## face-centered cubic Ta
DFT-PBEsol results
electronic density of states near the Fermi level (within about 0.2 eV): 1.203 states/eV per atom
mean Fermi speed: 5.704 10⁵ m/s

## CuO (P4_2/mmc, no. 131), +3% isotropic strain within the (001) plane
MACE-MPA-0 (machine-learned potential) results
V/N: 11.6 Å^3/atom
observed: unstrained CuO (C2/c): volume = 10.13 Å³/atom (diffraction)

## Na5AuO2S (P4/mmm, no. 123), -0.8% isotropic strain within the (001) plane
DFT-PBE results
calculated lowest direct band-gap energy E_dir: 2.214 eV

## SnGeO4 (I-4m2, no. 119), -1.2% [001] uniaxial strain
DFT-PBE results
lowest zone-centre optic mode frequency (negative when imaginary): 122.1 1/cm

## FePd3Ni3Al (P-4m2, no. 115)
DFT-PBEsol results
electronic density of states near the Fermi level (within about 0.2 eV): 0.747 states/eV per atom
spin polarization P close to the Fermi level: -41.20 %
largest atomic spin magnetic moment: 3.052 μB

## Mg3ZnO4 (Pmmm), -3% uniaxial strain along [100]
DFT-PBEsol results
lowest zone-centre optic mode frequency (negative when imaginary): 160.4 1/cm
average ε∞: 3.597

## RuCuAl (I4mm, no. 107)
PET-OMat-S (machine-learned potential) results
V/N: 13.2 Å^3/atom

## Cd3MnTe4 (Pmm2, no. 25), +4.5% isotropic strain within the (001) plane
DFT (LDA) results
magnetic moment per atom: 0.00 μB per atom

## CdZnSiO4 (Pmma, no. 51)
DFT-PBE results
lowest zone-centre optic mode frequency (negative when imaginary): -32.38 1/cm

## Ruddlesden-Popper Ba2ZrO4 (I4/mmm), +3% uniaxial strain along [110], other dimensions held
DFT-PBE results
strain energy Es: 8.257 meV atom⁻¹
uniaxial stress (tension positive): 5.114 GPa

## HfGe3Se6S2, 2D sheet
DFT (r2SCAN) results
calculated energy gap: 0.00 eV

## GeSiO4 (P-42_1m, no. 113), +2.4% isotropic strain within the (100) plane
rigid-ion Morse (force field) results
strain energy Es: 17.65 meV atom⁻¹
direction-averaged in-plane stress σip (positive for tension): 12.85 GPa

## PbSiCSn (P3m1, no. 156)
DFT (LDA) results
electronic density of states near the Fermi level (within about 0.4 eV): 0.366 states/eV per atom

## Co2PdSi6 (P-3m1, no. 164)
DFT-PBEsol results
remark: doubtful: it includes the strain energy of another functional's geometry
formation energy: -0.45 eV atom⁻¹

## Hf2NP (R-3m, no. 166)
DFT-PBE results
V/N: 14.8 Å^3/atom

## Ba3ZrTi2O9 (P4mm, no. 99), +1% [001] uniaxial strain
PBE0 results
calculated lowest direct band-gap energy E_dir: 4.241 eV